Computed values

Compound & Symmetry & Case & experiment & Functional & Remark & Mean atomic volume [Å³/atom] \\
\hline
ordered In0.5Ga0.5P0.5As0.5 & Pmm2 & - & - & PBEsol & - & 24.0 \\
HfZrSn2Se8 & I-4m2 & - & - & LDA & - & 26.5 \\
Ti-Ru-Al compound Ti3Ru4Al & Pmmm & - & - & PBEsol & - & 13.9 \\
LaScGa2 & P4/mmm & - & - & r2SCAN & - & 22.5 \\
CuAl & Pm-3m & +0.8% biaxial strain in the (001) plane & unstrained CuAl (C2/m): volume 14.03 Å³/atom (diffraction) & rSCAN & doubtful: the k-mesh, or the interpolation on it, may be too coarse & 12.8 \\
Pb2HgSn2S5 (lead mercury tin sulfide) & R-3m & - & - & r2SCAN & - & 24.6 \\
C6N6O3 & P63/m & at 4 GPa & - & r2SCAN+D3(BJ) & - & 10.9 \\
ordered Mg0.25Cd0.75S0.75Se0.25 & P3m1 & under 1 GPa & - & PBEsol & - & 24.7 \\
BaLaZn2Sb2 (barium lanthanum zinc antimonide) & P-3m1 & - & - & PET-MAD-S 1.6 (machine-learned potential) & - & 28.8 \\
AgCd2GaSeS3 & Cm & - & - & r2SCAN & - & 24.2 \\
Hf-Ru-Al compound Hf4RuAl & I422 & - & - & mBEEF & - & 19.0 \\
AlGa5N6 (aluminum gallium nitride) & R3 & - & - & GFN1-xTB (tight binding) & - & 12.8 \\
Y-Sc-Ag compound YScAg4 & C2/m & (010)-plane biaxial strain: +1.5% & - & LDA & - & 18.8 \\
AuLiCuPSe4 & I-4 & - & - & HSE06 & - & 22.4 \\
Ba2TlSbO6 & I4/m & - & - & r2SCAN0+SOC & - & 14.5 \\
8H-zinc(II) sulfide & - & - & volume 19.71 Å³/atom (8-layer polytype, diffraction) & HSE06 & - & 20.0 \\